1. Sn2Cd2Ir (space group P4/nbm), periodic 2/2 multilayer: TASK density of states within about 0.4 eV of the Fermi level 0.441 states/eV per atom
2. AgGaSe2 (silver gallium diselenide) (space group P-4m2): r2SCAN volume 24.8 Å³ per atom [experiment: AgGaSe2 (I-42d): volume = 24.42 Å³/atom (diffraction)]
3. ZnMgSrBaN (space group Pmm2), periodic 2/2 multilayer: HSE06 volume 26.0 Å³ per atom
4. La4Se3S3 (space group Pm), 1 + 1 superlattice: LDA hole mass (harmonic mean over directions) 0.757 m_e
5. Ti2ZrHfGe2 (space group P21/m), periodic 2/2 multilayer: rMS-RPBEl (remark: doubtful: it includes the strain energy of another functional's geometry) formation energy -0.75 eV per atom
6. Ru3As2 (space group P-3m1): rev-vdW-DF2 density of states within about 0.4 eV of the Fermi level 0.731 states/eV per atom
7. CuAgSc2S4 (space group P2221), 2 + 2 superlattice: HSE06 mean distance from Ag to its 4 nearest neighbours 2.556 Å
8. PtPdNi2Si2 (space group P4mm), periodic 1/1 multilayer: N12-SX density of states within about 0.4 eV of the Fermi level 0.110 states/eV per atom